Simulation summary

Rb-Sn compound RbSn<sub>3</sub> (space group P6<sub>3</sub>/mmc)
functional: r²SCAN+rVV10
magnetization M: 0.00 μB/atom

ZnInGeAs<sub>3</sub>(105) surface (space group I-42d)
functional: r2SCAN
E<sub>surf</sub>: 0.69 J/m2

cobalt gallium selenide (CoGa<sub>2</sub>Se<sub>4</sub>) (space group P-3m1)
functional: r²SCAN+rVV10
exfoliation energy: 16.92 meV/Å^2

calcium nickel aluminum oxide (Ca<sub>2</sub>NiAlO<sub>5</sub>) (space group Ima2), (110) surface
functional: r2SCAN
remark: on the second side of (110), next to Ca, Ni and O
energy barrier for H<sub>2</sub> dissociation from the molecularly adsorbed state (r²SCAN): 0.45 eV
kinetic barrier to dissociative adsorption of H<sub>2</sub> gas with the r2SCAN meta-GGA: 0.34 eV
transition-state energy E<sub>TS</sub> for dissociative adsorption of H<sub>2</sub> (r²SCAN): 0.34 eV

magnesium orthogermanate (space group Fd-3m)
functional: r²SCAN+U
mean atomic volume: 10.0 Å^3/atom
lab value: volume 10.01 Å³/atom (diffraction)

Cs-K-Sn-Bi compound CsKSnBi (space group Pbcm), (230) surface
functional: r²SCAN+rVV10
work function φ: 1.88 eV

palladium thallium sulfide (Pd<sub>5</sub>TlS) (space group P4/mmm)
functional: r2SCAN
shear modulus G: 34 GPa
modulus of elasticity: 96 GPa

magnesium beryllium tin phosphide (MgBeSn<sub>2</sub>P<sub>4</sub>) (space group I-4), Sn-site Ga (GaSn)
functional: the study of a defect (r²SCAN, against HSE06's band edges, with one trapped carrier's self-interaction removed)
defect formation enthalpy at mid-gap E<sub>F</sub> under the growth conditions most favourable to the defect: 0.48 eV